Computed values

La₂Mg (P6̄2m, hexagonal) was studied in DFT-r2SCAN, where its cell volume per atom equals 32.9 Å³/atom.

K₄NaAlS₄ (I222, orthorhombic) was studied in DFT-HSE06, where its cell volume per atom equals 28.4 Å³/atom.

Na₃HO (R3̄m, rhombohedral) was studied in rev-vdW-DF2, where its cell volume per atom equals 15.2 Å³/atom.

NaW₃O₉ (Pmmm, orthorhombic) was studied in r2SCAN+rVV10, where its cell volume per atom equals 13.4 Å³/atom.

KH₂Cl₃ (Pmmn, orthorhombic) was studied in r2SCAN+rVV10, where its cell volume per atom equals 22.5 Å³/atom.

Within r2SCAN+rVV10, BaInGe₅ (Cmc2₁, orthorhombic) is found to have a cell volume per atom of 24.1 Å³/atom.

LiRh2Si2 (I4/mmm) was studied in DFT-r2SCAN, where its cell volume per atom equals 15.4 Å³/atom.

Sc₂B₂C (R3̄m, rhombohedral) was studied in r2SCAN+rVV10, where its cell volume per atom equals 11.2 Å³/atom.

ThAg2 (P6/mmm) was studied in DFT-PBEsol, where its cell volume per atom equals 22.0 Å³/atom. As measured, it has a volume of 22.65 Å³/atom (diffraction).

Within optB86b-vdW, InGaS3 (R3m) is found to have a cell volume per atom of 22.1 Å³/atom.

KN3 (C2/m) was studied in DFT-r2SCAN, where its cell volume per atom equals 20.3 Å³/atom. In the lab, KN3 (I4/mcm) shows a volume of 16.62 Å³/atom (diffraction).

Within DFT-PBEsol, Na₂AuSn₃ (P6₃/mmc, hexagonal) is found to have a cell volume per atom of 25.2 Å³/atom.

Within DFT-HSE06, YAgS₂ (I4₁/amd, tetragonal) is found to have a cell volume per atom of 22.2 Å³/atom.

Within DFT-r2SCAN, SrNiPF (P4/nmm, tetragonal) is found to have a cell volume per atom of 16.6 Å³/atom.

CdAlSbSe (Pmn2₁, orthorhombic) was studied in r2SCAN+rVV10, where its cell volume per atom equals 28.6 Å³/atom.

InGe4SeI2 (P-3m1) was studied in r2SCAN+rVV10, where its cell volume per atom equals 28.9 Å³/atom.

Within r2SCAN+rVV10, Ag₃TaTe₄ (P4̄3m, cubic) is found to have a cell volume per atom of 32.1 Å³/atom.

Tl2ZnI4 (P21) was studied in r2SCAN+rVV10, where its cell volume per atom equals 38.7 Å³/atom. In experiments on Tl2ZnI4 (P21), the volume is 38.66 Å³/atom (diffraction).

Within DFT-r2SCAN, BaCuSi₂O₆ (Pmmm, orthorhombic) is found to have a cell volume per atom of 9.9 Å³/atom. Experiment gives BaCuSi2O6 (I41/acd) a volume of 13.86 Å³/atom (diffraction).

Within DFT-r2SCAN, NaLi₂TaO₄ (C2/m, monoclinic) is found to have a cell volume per atom of 10.3 Å³/atom.

K₃BaBiTe (P6̄m2, hexagonal) was studied in r2SCAN+rVV10, where its cell volume per atom equals 38.5 Å³/atom.

Within DFT-r2SCAN, CaTaN₂ (Fd3̄m, cubic) is found to have a cell volume per atom of 12.0 Å³/atom.

Within DFT-r2SCAN, SrMg2In (Cmcm) is found to have a cell volume per atom of 28.7 Å³/atom.

Co₃Cu₂Be₂Ga₂ (I4/mmm, tetragonal) was studied in DFT-r2SCAN, where its cell volume per atom equals 10.5 Å³/atom.

LaIrAsO (P4/nmm, tetragonal) was studied in DFT-r2SCAN, where its cell volume per atom equals 18.2 Å³/atom.

YAl₂C₂ (P3̄m1, trigonal) was studied in DFT-r2SCAN, where its cell volume per atom equals 12.8 Å³/atom.

Within optB86b-vdW, ordered W₀.₅Mo₀.₅Te₂ (P6̄m2, hexagonal) is found to have a cell volume per atom of 25.4 Å³/atom.

CuHgTaTe₄ (I4̄, tetragonal) was studied in r2SCAN+rVV10, where its cell volume per atom equals 31.8 Å³/atom.

Within DFT-r2SCAN, Y₅Ir₂ (C2/c, monoclinic) is found to have a cell volume per atom of 26.4 Å³/atom.

ZnAl (P63/mmc) was studied in DFT-PBEsol, where its cell volume per atom equals 15.2 Å³/atom.

Within DFT-r2SCAN, NaHfZrN₃ (C2/m, monoclinic) is found to have a cell volume per atom of 12.2 Å³/atom.

Ca₂MgP₂ (Pnma, orthorhombic) was studied in r2SCAN+rVV10, where its cell volume per atom equals 23.4 Å³/atom.